| compound | symmetry | system | functional | remark | result | experimental value |
|---|---|---|---|---|---|---|
| trigonal LaEuO2S | P3m1, no. 156 | - | PBEsol with Hubbard-I f levels | - | calculated gap in the Hubbard-I limit, where it is zero or a 4f level sets it 2.6 eV | - |
| Ta7W9Mo2 | P-3m1 | - | r²SCAN | - | formation energy -0.13 eV/atom | - |
| orthorhombic Li2TeO4 | Imma, no. 74 | - | r2SCAN+rVV10 | - | density 4.56 g/cm³; energy above competing phases 51 meV/atom; cohesive energy 4.13 eV/atom | Li2TeO4 (tetragonal, distorted inverse spinel, P4122): density 4.48 g/cm³ (measured density) |
| trigonal KBe2F5 | P321, no. 150 | - | r2SCAN+rVV10 | - | volume 12.4 Å³/atom | - |
| monoclinic Ba2CuO2Cl2 | P21/m, no. 11 | - | r2SCAN+rVV10 | - | largest atomic moment 0.49 μB; magnetisation 0.00 T; lead of parallel spins over the best other order -88 meV per magnetic atom | - |
| Cr2TaNbO8 | P2 | - | r²SCAN | - | volume 10.7 Å³/atom | - |
| EuGa2H8 | P-1 | - | HSE06 | - | band gap by HSE06 2.74 eV | - |
| cubic LiMgMn6O8 | Fm-3m, no. 225 | - | r²SCAN | - | magnetic moment 0.60 μB/atom | - |
| orthorhombic Ce2TiB5 | Pmma, no. 51 | - | GGA-PBE | - | shear modulus 124 GPa; Young's modulus 285 GPa | - |
| Ag5Pb2O6 | C2/m | - | GGA-PBEsol | - | density 8.62 g/cm³; states at Fermi level 0.15 per eV per atom | - |
| tetragonal KCoO2 | I-42d, no. 122 | element: Co | PBEsol+U+V | - | mean U by linear response 7.10 eV; mean V to the ligands by linear response 1.59 eV; d share of the valence-band top by PBEsol+U+V 18 % | - |
| Ti3Fe2RuGe3 | Amm2 | - | r²SCAN | - | density 7.42 g/cm³; cohesive energy 5.15 eV/atom; states at Fermi level 0.426 per eV per atom | - |
| tetragonal NiHfN2 | I41/amd, no. 141 | - | r²SCAN | - | volume 10.6 Å³/atom | - |
| NaLiZr2S5 | C2/m | - | r2SCAN+rVV10 | - | density 3.23 g/cm³; cohesive energy 5.03 eV/atom | - |
| BaB2Se4 | Cccm | - | r2SCAN+rVV10 | - | formation energy -0.85 eV/atom | - |
| PbFCl-type CaHCl | P4/nmm, no. 129 | - | HSE06 | - | volume 16.9 Å³/atom | volume 16.96 Å³/atom (diffraction) |
| orthorhombic Cs2AgCuBr6 | Cmmm, no. 65 | - | HSEsol | - | volume 30.6 Å³/atom | - |
| LiFeScS3 | C2/m | - | r2SCAN+rVV10 | - | largest atomic moment 3.48 μB; magnetisation 0.00 T; lead of parallel spins over the best other order -69 meV per magnetic atom | - |
| orthorhombic Zr3Si2B4 | Immm, no. 71 | - | GGA-PBE | - | shear modulus 130 GPa; Young's modulus 313 GPa | - |
| orthorhombic BaFeO3 | Pnnm, no. 58 | - | r2SCAN+U | - | formation energy -2.13 eV/atom | - |
| orthorhombic BiVO4 | Amm2, no. 38 | - | GGA-PBE | - | calculated band gap 2.70 eV | - |
| rhombohedral CrO | R-3m, no. 166 | - | r²SCAN | - | formation energy -1.92 eV/atom | - |
| MnB2O4 | I-4 | - | r2SCAN+U | - | lowest optical vibration at Γ 176 cm⁻¹; highest vibration at Γ, without the longitudinal shift 984 cm⁻¹ | - |
| B13C2 | R-3m | - | r²SCAN | - | shear modulus 165 GPa; Young's modulus 399 GPa | shear modulus 203 GPa, Young's modulus 480 GPa |
| tetragonal Cs2RuCl6 | I4/mmm, no. 139 | - | r2SCAN+rVV10 | - | magnetic moment 0.00 μB/atom | - |
| rhombohedral Tl4CaO3 | R3m, no. 160 | - | HSE06 | - | calculated least direct gap 2.10 eV | - |
| monoclinic NiCuAl3 | P21/m, no. 11 | - | r²SCAN | - | volume 14.0 Å³/atom | - |
| tetragonal MgMn4Al8 | I4/mmm, no. 139 | - | r²SCAN | the magnetic order is undecided | magnetic moment 0.00 μB/atom | - |
| tetragonal V9Ir7 | I4/mmm, no. 139 | - | GGA-PBE | - | calculated band gap 0.00 eV | - |
| orthorhombic Be2SiO4 | Imma, no. 74 | - | HSE06 | - | calculated band gap 8.49 eV | Be2SiO4 (R-3): band gap 8.5 eV (single crystal, 300 K, estimate from VUV reflection and luminescence excitation spectra) |
| triclinic NiTiO3 | P1, no. 1 | - | r2SCAN+U | - | formation energy -2.43 eV/atom | NiTiO3 (trigonal): formation enthalpy -1202.1 kJ/mol (298 K) |
| LaIrSi | P213 | - | GGA-PBE | - | shear modulus 19.2 GPa; Young's modulus 54 GPa | - |